1. Ba9LaAu4Bi2 in C2/m, middle pair: r²SCAN (remark: doubtful) pair association energy (negative favors association) 0.020 eV
2. barium zirconium tin oxide Ba₂ZrSnO₆ in Fm3̄m: DD-r2SCANH theoretical E_gap 6.85 eV [expt.: BaZr0.5Sn0.5O3 (alloy, Pm-3m): band gap 4.2 eV (UV-vis diffuse reflectance at room temperature)]
3. ZrSiO4 in I41/amd, Cr substituting for Si, 1 in 8: r²SCAN (remark: doubtful) energy of substitution 3.55 eV
4. Cs2AgAuF6 in I4/mmm: HSEsol conduction-band effective mass 1.70 m₀
5. yttrium zirconium nitride YZrN₂ in P4/mmm, Ti_Y, 1 of 8 replaced: LDA (remark: doubtful: it includes the strain energy of another functional's geometry) energy of substitution 0.30 eV
6. MgAg₂GeSe₄ in I4̄: HSE06 (remark: doubtful: it includes the strain energy of another functional's geometry) heat of formation -0.57 eV/atom
7. TiNb₂Sn intermetallic in P4₂/mmc, Ta_Nb, 1 of 16 replaced: OFR2 (remark: doubtful: it includes the strain energy of another functional's geometry) energy of substitution 0.24 eV
8. Nb₂Sn₃S₇Se₃ in Cm: r2SCAN+D3(BJ) average spacing between neighboring layers 5.996 Å
9. Ta3Nb4Rh in P4/mmm, (110) surface, 6.9 Å film: PET-OMat-S (machine-learned potential) E_surf 2.14 J/m^2
10. BaGeOsO6 in P312: HSE06 heat of formation -1.69 eV/atom
11. TiNiAl₃ intermetallic in Cmcm: PBEsol density of states within about 0.4 eV of the Fermi energy 0.685 states/eV per atom
12. (100)-oriented CuCN₂ surface in Cmcm, 7.4-Å-thick slab: r²SCAN density of states within about 0.4 eV of the Fermi energy 0.422 states/eV per atom
13. Zr2Ge in P-62m: SevenNet-l3i5 (machine-learned potential) elastic constant C44 50.21 GPa, Poisson's ratio (Voigt–Reuss–Hill average) 0.367, polycrystalline longitudinal elastic wave velocity vl 4.845 km s⁻¹, transverse acoustic velocity vT in polycrystalline form 2.219 km s⁻¹, Debye temperature from elastic constants 271.9 K
14. gadolinium chromium oxide GdCrO₃ in Pnma: r²SCAN (remark: not the ground state) net spin moment 2.00 μB per atom
15. NbSnTe₂SSe in Pm: HSE03 density of states within about 0.4 eV of the Fermi energy 0.290 states/eV per atom
16. RbKMnF6 in F-43m, (110) surface, 5.9 Å film: vdW-DF-C09 (remark: doubtful: it includes the strain energy of another functional's geometry) E_surf 0.32 J/m^2
17. (001)-oriented Rb₂K₂OBr₂ surface in I4/mmm, 8.6-Å-thick slab: PBEsol E_surf 0.07 J/m^2
18. Sc10In3Sb3 in P-62m, neutral In vacancy, 32-atom cell: r2SCAN+SOC density of states within about 0.4 eV of the Fermi energy 0.821 states/eV per atom
19. niobium vanadium nitride Nb₂V₂N₅ in Cm: r²SCAN density of states within about 0.4 eV of the Fermi energy 0.399 states/eV per atom, excess enthalpy over a mechanical mixture of I4/m Nb₄N₅ and I4/m V₄N₅ 23.95 meV atom⁻¹
20. CsTiO₆I in P312, neutral Csᵢ, cell size N_atoms = 27: r²SCAN largest displacement of a host atom 0.527 Å
21. In₂TeSe in P6₃mc, 2D slab, 1 layer thick: GW (G₀W₀@r2SCAN) theoretical minimum vertical band gap 2.571 eV
22. TaNb₈ intermetallic in Immm: r²SCAN density of states within about 0.4 eV of the Fermi energy 1.337 states/eV per atom
23. Ag₆SnSO₈ in I4₁/amd: PBEsol power reflection coefficient at 589 nm 26.35 %, refractive index at 589 nm 2.792, optical constant k at λ = 589 nm 0.886, refractive index at 193 nm 1.857, optical constant k at λ = 193 nm 0.847
24. LaCu₂GaSn intermetallic in P4/nmm, (100)-oriented surface, 8.7-Å-thick slab: r²SCAN average nearest-neighbor distance 2.650 Å, separation of the film's two opposite outermost atomic planes 7.370 Å, closest atom–atom distance 2.451 Å